First-principles data

* K₂ZrPoO₆ (Fm-3m): DFT (PBEsol) (remark: doubtful) mean electronic relative permittivity 5.373, long-wavelength refractive index (mean over directions) 2.318
* Cs₂HfO₃ (Cmcm): EV93 mean electronic relative permittivity 3.303, long-wavelength refractive index (mean over directions) 1.817
* CdPb2SnS4 (C2/m): r2SCAN meta-GGA (remark: doubtful) mean electronic relative permittivity 14.02, long-wavelength refractive index (mean over directions) 3.744
* NaLiZnTe₂ (I-4m2): EV93 mean electronic relative permittivity 6.422, long-wavelength refractive index (mean over directions) 2.534
* ordered Hf₀.₅Zr₀.₅OSe (Pmm2), at 6 gigapascals: DFT (PBEsol) (remark: doubtful) mean electronic relative permittivity 10.97, long-wavelength refractive index (mean over directions) 3.313
* In3AlO6 (Cmc21): DFT (PBEsol) (remark: doubtful) mean electronic relative permittivity 4.898, long-wavelength refractive index (mean over directions) 2.213
* ordered In₀.₂Ga₀.₄Al₀.₄P (I-4m2), ε_biax = -4.5% in the (001) plane, all other strains zero: DFT (PBEsol) (remark: doubtful) mean electronic relative permittivity 9.506, long-wavelength refractive index (mean over directions) 3.083
* Cd₂PbSe₂Te (P3m1): DFT (PBEsol) (remark: doubtful) mean electronic relative permittivity 8.929, long-wavelength refractive index (mean over directions) 2.988
* ordered AgCl₀.₅I₀.₅ (P3m1): DFT (PBEsol) (remark: doubtful) mean electronic relative permittivity 4.984, long-wavelength refractive index (mean over directions) 2.232
* Lu₂Ge₂O₅ (P-3m1): SG4 (remark: doubtful) mean electronic relative permittivity 7.324, long-wavelength refractive index (mean over directions) 2.706
* Ag₂BiSbO₄ (C2): r2SCAN+D3(BJ) mean electronic relative permittivity 5.598, long-wavelength refractive index (mean over directions) 2.366
* Ga₂AlB₃N₆ (P-62m): SOGGA mean electronic relative permittivity 4.353, long-wavelength refractive index (mean over directions) 2.086
* LiTlO (C2/m): r2SCAN meta-GGA (remark: doubtful) mean electronic relative permittivity 6.477, long-wavelength refractive index (mean over directions) 2.545
* C₄H₅N₃Te (P-1): SOGGA11 mean electronic relative permittivity 3.167, long-wavelength refractive index (mean over directions) 1.780
* ThTeF₂ (Pmmn): DFT (PBEsol) (remark: doubtful) mean electronic relative permittivity 7.911, long-wavelength refractive index (mean over directions) 2.813
* Ba₂TlSbO₆ (R-3): r2SCAN meta-GGA (remark: doubtful) mean electronic relative permittivity 5.303, long-wavelength refractive index (mean over directions) 2.303
* ordered K₀.₅Li₀.₅NbS₃ (R3): AK13 mean electronic relative permittivity 6.296, long-wavelength refractive index (mean over directions) 2.509
* NaGeP (P6₃mc): HLE16 mean electronic relative permittivity 7.792, long-wavelength refractive index (mean over directions) 2.792
* elpasolite Cs₂NaYBr₆ (Fm-3m), ε_biax = +1.6% in the (001) plane, all other strains zero: DFT (PBEsol) mean electronic relative permittivity 3.113, long-wavelength refractive index (mean over directions) 1.764, birefringence (extraordinary less ordinary index) 0.000
* ordered CuAl₀.₅In₀.₅O₂ (R-3m): DFT (PBEsol) (remark: doubtful) mean electronic relative permittivity 5.627, long-wavelength refractive index (mean over directions) 2.372
* SrTaNO₂ (P4mm): DFT (PBEsol) (remark: doubtful) mean electronic relative permittivity 5.944, long-wavelength refractive index (mean over directions) 2.438
* GaP (R-3m), +1.5% [11-20]/[1-100] shear strain: DFT (PBEsol) (remark: doubtful) mean electronic relative permittivity 12.64, long-wavelength refractive index (mean over directions) 3.555 [experiment: unstrained GaP (F-43m): electronic permittivity 9.075 (single crystal); unstrained GaP (sphalerite, F-43m): refractive index 3.37]
* Rb₂Sn₂SbBi (P3m1): DFT (PBEsol) (remark: doubtful) mean electronic relative permittivity 14.56, long-wavelength refractive index (mean over directions) 3.816
* GaTaO₄ (Immm): DFT (PBEsol) mean electronic relative permittivity 5.361, long-wavelength refractive index (mean over directions) 2.316
* Sr₂Ag₂SeTeF₂ (Cmm2): DFT (PBEsol) (remark: doubtful) mean electronic relative permittivity 6.309, long-wavelength refractive index (mean over directions) 2.512
* wurtzite AlSb: DFT (PBEsol) (remark: doubtful) mean electronic relative permittivity 11.71, long-wavelength refractive index (mean over directions) 3.421 [experiment: AlSb (F-43m): electronic permittivity 10.24, refractive index 3.4 (approximate)]
* Cd₃BeS₂Te₂ (Pmm2): DFT (PBEsol) (remark: doubtful) mean electronic relative permittivity 8.129, long-wavelength refractive index (mean over directions) 2.851
* Mg₂Sb₂O₇ (C2/m): AK13 mean electronic relative permittivity 3.027, long-wavelength refractive index (mean over directions) 1.740
* C₆H₇IO₃ (P1): r2SCAN meta-GGA mean electronic relative permittivity 2.610, long-wavelength refractive index (mean over directions) 1.615
* NaCd2GaO4 (I-42m): DFT (PBEsol) (remark: doubtful) mean electronic relative permittivity 4.666, long-wavelength refractive index (mean over directions) 2.160
* Ca₂P₂O₇ (C2/m): r2SCAN meta-GGA mean electronic relative permittivity 2.638, long-wavelength refractive index (mean over directions) 1.624 [experiment: Ca2P2O7 (phase not stated): refractive index 1.6]
* YAgSe₂ (P-42₁m): DFT (PBEsol) (remark: doubtful) mean electronic relative permittivity 9.599, long-wavelength refractive index (mean over directions) 3.098